| compound | symmetry | case | observed | method | remark | result |
|---|---|---|---|---|---|---|
| SiGe | P-3m1 | - | - | DFT (PBE) | - | elastic stiffness c44 43.27 GPa |
| LiGdOS | P4/nmm | - | - | MACE-MPA-0 (machine-learned potential) | - | elastic stiffness c44 12.49 GPa |
| trigonal tellurium | - | - | C44 = 32.7 GPa (trigonal, single crystal, 298 K), Poisson's ratio = 0.33 (hexagonal), longitudinal speed of sound = 2610 m/s (hexagonal, 293 K), transverse speed of sound = 1.41 km/s (polycrystal, 98% dense, ultrasonic pulse-echo), Debye temperature = 153 K (low-temperature value) | DFT (PBEsol) | doubtful | elastic stiffness c44 58.29 GPa; Voigt-Reuss-Hill Poisson ratio ν$_{VRH}$ 0.256; polycrystalline longitudinal sound velocity 3.663 km/s; transverse wave speed c$_T$ in a polycrystalline solid 2.099 km/s; θ$_D$ from the mean sound velocity 217.5 K |
| CGeSi4 | P3m1 | - | - | GFN1-xTB (tight binding) | - | elastic stiffness c44 34.71 GPa; Voigt-Reuss-Hill Poisson ratio ν$_{VRH}$ 0.338; Vickers hardness predicted by an empirical model 5.036 GPa; polycrystalline longitudinal sound velocity 6.830 km/s; transverse wave speed c$_T$ in a polycrystalline solid 3.382 km/s; θ$_D$ from the mean sound velocity 425.8 K |
| Al$_2$GaSb$_3$ | P3m1 | - | - | PET-MAD-S 1.6 (machine-learned potential) | - | elastic stiffness c44 23.35 GPa; Voigt-Reuss-Hill Poisson ratio ν$_{VRH}$ 0.275; Vickers hardness predicted by an empirical model 4.022 GPa; polycrystalline longitudinal sound velocity 4.315 km/s; transverse wave speed c$_T$ in a polycrystalline solid 2.402 km/s; θ$_D$ from the mean sound velocity 258.3 K |
| BiSr$_2$H | P4/mmm | - | - | DFT (PBE) | doubtful: differences from other cells or methods may come from unequal k-meshes, smearings or other settings | elastic stiffness c44 16.19 GPa; Voigt-Reuss-Hill Poisson ratio ν$_{VRH}$ 0.206; polycrystalline longitudinal sound velocity 3.377 km/s; transverse wave speed c$_T$ in a polycrystalline solid 2.056 km/s; θ$_D$ from the mean sound velocity 213.2 K |
| Mo$_2$YRbO$_6$ | P4/mmm | - | - | PET-OMat-S (machine-learned potential) | - | elastic stiffness c44 52.34 GPa |
| W | Im-3m | - | C44 = 151.4 GPa (cubic, single crystal, 293 K), Poisson's ratio = 0.28 (wire), longitudinal speed of sound = 5.41 km/s (bulk (plate) velocity, drawn), transverse speed of sound = 2.89 km/s (ultrasonic), Debye temperature = 405 K | AM05 | - | elastic stiffness c44 158.1 GPa; Voigt-Reuss-Hill Poisson ratio ν$_{VRH}$ 0.292; polycrystalline longitudinal sound velocity 5.337 km/s; transverse wave speed c$_T$ in a polycrystalline solid 2.890 km/s; θ$_D$ from the mean sound velocity 383.3 K |
| FeMoB | P-62m | - | - | MACE-MPA-0 (machine-learned potential) | - | elastic stiffness c44 182.4 GPa; Voigt-Reuss-Hill Poisson ratio ν$_{VRH}$ 0.297; polycrystalline longitudinal sound velocity 6.960 km/s; transverse wave speed c$_T$ in a polycrystalline solid 3.737 km/s; θ$_D$ from the mean sound velocity 572.0 K |
| CuRh | P-6m2 | - | - | PET-OMat-S (machine-learned potential) | - | elastic stiffness c44 49.42 GPa |
| HgCdMgTe$_3$ | P3m1 | - | - | PET-OMAD-S (machine-learned potential) | - | elastic stiffness c44 7.80 GPa; Voigt-Reuss-Hill Poisson ratio ν$_{VRH}$ 0.380; polycrystalline longitudinal sound velocity 2.937 km/s; transverse wave speed c$_T$ in a polycrystalline solid 1.291 km/s; θ$_D$ from the mean sound velocity 133.8 K |
| RhAl3 | Pm-3m | - | - | rev-vdW-DF2 | - | elastic stiffness c44 39.29 GPa; Voigt-Reuss-Hill Poisson ratio ν$_{VRH}$ 0.357; polycrystalline longitudinal sound velocity 6.056 km/s; transverse wave speed c$_T$ in a polycrystalline solid 2.858 km/s; θ$_D$ from the mean sound velocity 392.7 K |
| Al$_8$RuLa$_2$ | P4/mmm | - | - | MACE-MPA-0 (machine-learned potential) | - | elastic stiffness c44 61.10 GPa |
| wurtzite cadmium oxide | P6$_3$mc | - | CdO (cubic, Fm-3m): Debye temperature = 415 K | DFT (PBE) | doubtful | elastic stiffness c44 18.21 GPa; Voigt-Reuss-Hill Poisson ratio ν$_{VRH}$ 0.407; polycrystalline longitudinal sound velocity 4.303 km/s; transverse wave speed c$_T$ in a polycrystalline solid 1.703 km/s; θ$_D$ from the mean sound velocity 222.6 K |
| TaWV$_2$ | Fm-3m | - | - | DFT (PBEsol) | - | elastic stiffness c44 47.29 GPa; Voigt-Reuss-Hill Poisson ratio ν$_{VRH}$ 0.381; polycrystalline longitudinal sound velocity 4.868 km/s; transverse wave speed c$_T$ in a polycrystalline solid 2.136 km/s; θ$_D$ from the mean sound velocity 293.3 K |
| V$_2$NbO$_6$ | P-3m1 | - | - | MACE-MPA-0 (machine-learned potential) | - | elastic stiffness c44 122.5 GPa |
| Cd3MgZn2O6 | P31m | - | - | MACE-MPA-0 (machine-learned potential) | - | elastic stiffness c44 21.19 GPa; Voigt-Reuss-Hill Poisson ratio ν$_{VRH}$ 0.375; polycrystalline longitudinal sound velocity 4.974 km/s; transverse wave speed c$_T$ in a polycrystalline solid 2.226 km/s; θ$_D$ from the mean sound velocity 306.2 K |
| gold(I) iodide | P4$_2$/ncm | - | - | PET-MAD-S 1.6+D3(BJ) (machine-learned potential) | - | elastic stiffness c44 9.17 GPa; Voigt-Reuss-Hill Poisson ratio ν$_{VRH}$ 0.345 |
| Pd3Ag | I4/mmm | - | - | EAM (force field) | - | elastic stiffness c44 62.45 GPa; Voigt-Reuss-Hill Poisson ratio ν$_{VRH}$ 0.385 |
| WSiC2 | R3m | - | - | PET-OMat-S (machine-learned potential) | - | elastic stiffness c44 66.35 GPa; Voigt-Reuss-Hill Poisson ratio ν$_{VRH}$ 0.337; polycrystalline longitudinal sound velocity 6.199 km/s; transverse wave speed c$_T$ in a polycrystalline solid 3.071 km/s; θ$_D$ from the mean sound velocity 452.0 K |
| SnZrBa$_2$O$_6$ | P4/mmm | - | - | MACE-MPA-0 (machine-learned potential) | - | elastic stiffness c44 79.18 GPa; Voigt-Reuss-Hill Poisson ratio ν$_{VRH}$ 0.250; polycrystalline longitudinal sound velocity 6.234 km/s; transverse wave speed c$_T$ in a polycrystalline solid 3.598 km/s; θ$_D$ from the mean sound velocity 481.8 K |
| In2GaYN4 | I-4 | - | - | SevenNet-l3i5 (machine-learned potential) | - | elastic stiffness c44 61.29 GPa; Voigt-Reuss-Hill Poisson ratio ν$_{VRH}$ 0.354; polycrystalline longitudinal sound velocity 5.720 km/s; transverse wave speed c$_T$ in a polycrystalline solid 2.718 km/s; θ$_D$ from the mean sound velocity 365.5 K |
| Be$_3$Cd$_3$S$_4$Se$_2$ | P3m1 | - | - | PET-OMAD-S (machine-learned potential) | - | elastic stiffness c44 20.58 GPa |
| CuRuCo$_2$ | P-6m2 | - | - | MACE-MPA-0 (machine-learned potential) | - | elastic stiffness c44 71.97 GPa; Voigt-Reuss-Hill Poisson ratio ν$_{VRH}$ 0.295; polycrystalline longitudinal sound velocity 5.575 km/s; transverse wave speed c$_T$ in a polycrystalline solid 3.004 km/s; θ$_D$ from the mean sound velocity 435.3 K |
| neodymium monoselenide | Fm-3m | at the lattice parameters of NdTe | unstrained NdSe (cubic, Fm-3m): ordered moment = 1.57 μB (for Nd, 4.2 K) | DFT (PBE) | - | elastic stiffness c44 19.11 GPa; maximum atom-resolved spin moment 3.370 μ_B; Voigt-Reuss-Hill Poisson ratio ν$_{VRH}$ 0.264; polycrystalline longitudinal sound velocity 3.040 km/s; transverse wave speed c$_T$ in a polycrystalline solid 1.721 km/s; θ$_D$ from the mean sound velocity 176.8 K |
| L12 Rh$_3$Ta | - | - | - | r2SCAN meta-GGA | - | elastic stiffness c44 202.8 GPa; Voigt-Reuss-Hill Poisson ratio ν$_{VRH}$ 0.259; polycrystalline longitudinal sound velocity 5.987 km/s; transverse wave speed c$_T$ in a polycrystalline solid 3.413 km/s; θ$_D$ from the mean sound velocity 463.9 K |
| NaLiTa2O6 | R3 | - | - | MACE-MPA-0 (machine-learned potential) | - | elastic stiffness c44 65.35 GPa; Voigt-Reuss-Hill Poisson ratio ν$_{VRH}$ 0.222; polycrystalline longitudinal sound velocity 5.347 km/s; transverse wave speed c$_T$ in a polycrystalline solid 3.197 km/s; θ$_D$ from the mean sound velocity 463.8 K |
| Ga$_2$InSb$_3$ | P3m1 | - | - | PET-OMat-S+D3(BJ) (machine-learned potential) | - | elastic stiffness c44 20.48 GPa; Voigt-Reuss-Hill Poisson ratio ν$_{VRH}$ 0.284; Vickers hardness predicted by an empirical model 3.492 GPa; polycrystalline longitudinal sound velocity 3.712 km/s; transverse wave speed c$_T$ in a polycrystalline solid 2.040 km/s; θ$_D$ from the mean sound velocity 215.8 K |
| MgAg2Cd | Fm-3m | - | - | vdW-DF-C09 | - | elastic stiffness c44 63.79 GPa; Voigt-Reuss-Hill Poisson ratio ν$_{VRH}$ 0.347 |
| Tl6Sb5Bi | P-4m2 | on the lattice of In6Sb5Bi | - | PET-OMAD-S (machine-learned potential) | - | elastic stiffness c44 21.41 GPa |
| CoMn$_2$O$_3$ | P-3m1 | - | - | SevenNet-0 (machine-learned potential) | - | elastic stiffness c44 40.10 GPa; Voigt-Reuss-Hill Poisson ratio ν$_{VRH}$ 0.337; polycrystalline longitudinal sound velocity 5.824 km/s; transverse wave speed c$_T$ in a polycrystalline solid 2.888 km/s; θ$_D$ from the mean sound velocity 432.2 K |
| NiRu | P4/mmm | - | - | PET-OMat-S (machine-learned potential) | - | elastic stiffness c44 170.0 GPa; Voigt-Reuss-Hill Poisson ratio ν$_{VRH}$ 0.307; polycrystalline longitudinal sound velocity 6.010 km/s; transverse wave speed c$_T$ in a polycrystalline solid 3.169 km/s; θ$_D$ from the mean sound velocity 456.5 K |